Simulation summary

* Ge<sub>2</sub>HfSiTi<sub>2</sub>Zr<sub>3</sub> in No. 38: PET-OMat-S (machine-learned potential) Hill shear modulus 69.07 GPa, isotropic Young's modulus in the Voigt–Reuss–Hill (VRH) scheme 174.7 GPa, largest normal-mode wavenumber at the simulation cell's Brillouin-zone center 422.6 cm⁻¹, mixing energy relative to Zr<sub>3</sub>Ti<sub>3</sub>Ge<sub>2</sub>Si and Zr<sub>3</sub>Hf<sub>3</sub>Ge<sub>2</sub>Si in the P-62m structure 5.462 meV atom⁻¹, Hill-averaged Poisson ratio 0.265, longitudinal acoustic velocity (polycrystalline average) 5.497 km/s
* NWZr in No. 157, constrained to the TiWN lattice: r2SCAN+rVV10 average DOS within approximately ±0.2 eV of the Fermi level 0.268 states/eV per atom
* AlHfRh<sub>2</sub> in No. 225: LAK average DOS within approximately ±0.2 eV of the Fermi level 0.759 states/eV per atom, average electron speed at the Fermi level 3.511 10⁵ m/s
* Ba<sub>2</sub>LaO<sub>6</sub>Ru in No. 148, +1.5% (0001) biaxial strain, out-of-plane dimension fixed: r²SCAN (remark: not the ground state; without LO-TO splitting) highest optical phonon frequency at Γ 710 cm⁻¹
* Ag<sub>4</sub>SbSn in No. 12: HSE (remark: doubtful: the cells may differ in a second way, such as a distortion that only some of them made, so their differences needn't come from the stated change) average DOS within approximately ±0.2 eV of the Fermi level 0.245 states/eV per atom
* Cu<sub>3</sub>Sc<sub>3</sub>Se<sub>8</sub>Si in No. 81, -3.6% isotropic strain within the (001) plane: TASK computed band-gap energy 1.8 eV
* BaZrO3 in R-3c: evGW@r2SCAN computed band-gap energy 5.3 eV [measured: BaZrO3 (perovskite, Pm-3m): band gap = 5.0 eV (powder, optical spectroscopy)]
* Au<sub>2</sub>HfPd<sub>3</sub> in No. 65: r²SCAN enthalpy of formation -0.6 eV/atom
* CsRbS<sub>2</sub> in No. 44: r²SCAN enthalpy of formation -1.1 eV/atom
* C<sub>2</sub>Nb<sub>2</sub>Ta in No. 71: SOGGA enthalpy of formation -0.6 eV/atom
* NaSe<sub>2</sub>Y in No. 166: GGA-PBEsol density ρ 4.494 g/cc, ⟨d<sub>NN</sub>⟩ 2.885 Å, lattice parameter along the a axis 4.086 Å, c lattice constant 20.68 Å, average distance from the Y site to its 6 nearest neighbors 2.846 Å [measured: a = 4.118, c = 20.82 Å (α-NaFeO2 type, hexagonal axes)]
* Ga<sub>3</sub>InP<sub>2</sub>Sb<sub>2</sub> in No. 6: r²SCAN d<sub>min</sub>(P–first shell) 2.389 Å, distance from phosphorus to the furthest atom in its first coordination sphere 2.522 Å